DFT results

In the lab, HgSO4 (Pmn21) shows a band gap of 4.13 eV (298 K, UV-Vis-NIR transmittance). DFT (LDA) predicts that mercuric sulfate (HgSO<sub>4</sub>) [#216] has a calculated energy band gap of 1.36 eV. DFT (LDA) predicts that GeSi7 [Amm2] has a calculated energy band gap of 0.40 eV. r2SCAN+D3(BJ) predicts that BaSrP4O12 [#10] (+2.25% shear, axes [100] and [010]) has a calculated energy band gap of 5.83 eV. DFT (LDA) gives Sn2SSe3 [P-6m2] (on the lattice of W2SSe3) a calculated energy band gap of 0.00 eV. r2SCAN+rVV10 predicts that CuFeHf<sub>2</sub>O<sub>6</sub> [#146] has a calculated energy band gap of 0.28 eV. vdW-DF-C09 predicts that AgBiCl<sub>4</sub> [#12] has a calculated energy band gap of 1.44 eV. DFT (PBE) predicts that cubic spinel cadmium indate ((110) in-plane biaxial strain of -2%) has a calculated energy band gap of 0.95 eV. HSEsol predicts that ScYAl2N4 [P4/mmm] (on the lattice of ScInAl2N4) has a calculated energy band gap of 1.39 eV. AM05 predicts that SnSi<sub>7</sub> [#215] ((001) in-plane biaxial strain of -0.5%) (remark: doubtful: the gap is so narrow that the bands may be crossed or inverted) has a calculated energy band gap of 0.07 eV. GLLB-SC predicts that Cd<sub>2</sub>SSe [#156] ((10-10) in-plane biaxial strain of +2.4%) has a calculated energy band gap of 1.30 eV. DFT (LDA) predicts that VWS3Se [P3m1] (on the lattice of NbWS3Se) has a calculated energy band gap of 0.00 eV. WC gives a two-dimensional crystal of HfZrS<sub>2</sub>Se<sub>2</sub> (both in-plane lattice constants changed by +2%) a calculated energy band gap of 0.88 eV.